Simulation summary

Compound  Space group  Case  experiment  Functional  Remark  Result
YbTe  Fm-3m  -  zone-centre LO phonon 145 cm⁻¹ (IR)  r2SCAN+rVV10  the same as without the splitting, since it is a metal in r²SCAN+rVV10  highest Γ-point phonon frequency including LO-TO splitting 123 cm⁻¹
barium magnesium niobate  P-3m1  -  a = 5.776, c = 7.089 Å (perovskite, ceramic)  DFT-PBEsol  -  a 5.751 Å; lattice constant c 7.059 Å
crocoite (lead chromate)  -  on the r2SCAN structure  band gap 2.3 eV (monazite, monoclinic P21/n, optical absorption)  PBEsol-1/2  -  calculated direct band gap 2.73 eV
spinel zinc manganite  -  -  -  r2SCAN+rVV10  the highest of several in any direction; with HSE06's ε∞  LO(Γ) frequency 741 cm⁻¹
NaCl-type strontium sulfide  -  -  a = 6.024 Å (rock-salt (B1))  r2SCAN0  -  a 6.032 Å
rock salt titanium carbide  Fm-3m  -  formation enthalpy -179.6 kJ/mol (B1, 298 K)  DFT (LDA)  -  formation energy per atom -0.9 eV per atom
ErVO4  I41/amd  -  -  vdW-DF-cx  -  formation energy per atom -3.2 eV per atom
ilmenite NiTiO3  R-3  -  formation enthalpy -2.4924 eV/atom (298 K)  DFT-HSE06  -  formation energy per atom -2.5 eV per atom
CdI2-type VCl2  P-3m1  -  -  DFT-PBEsol  -  site-resolved spin magnetic moment of V 2.14 Bohr magnetons
A15 trivanadium silicide  Pm-3n  -  -  SCAN  -  magnetization M 0.2 μB per atom
C11b Hf₂Cu  -  -  volume 18.64 Å³/atom (diffraction)  vdW-DF3-opt2  -  average volume per atom 18 Å³ per atom
1T-titanium ditelluride  -  -  formation enthalpy -50.9 kcal/mol  HSEsol  -  formation energy per atom -0.8 eV per atom
CsPbI₂Br  Pnma  -  -  r2SCAN0  -  a 9.006 Å; b-axis lattice constant 11.674 Å; lattice constant c 8.683 Å
barium gadolinium niobate double perovskite  I4/m  -  -  PBE0  -  calculated direct band gap 5.37 eV
orthorhombic dicalcium germanide  -  on the r2SCAN structure  -  QSGW  -  calculated bandgap energy 1.0 eV
Ca₅(BO₃)₃F  Cm  -  a = 8.129, b = 16.051, c = 3.539 Å (diffraction structure determination, on the paper's own axes)  r2SCAN+rVV10  -  a 8.098 Å; b-axis lattice constant 15.981 Å; lattice constant c 3.519 Å; angle between the a and c axes 100.75 degrees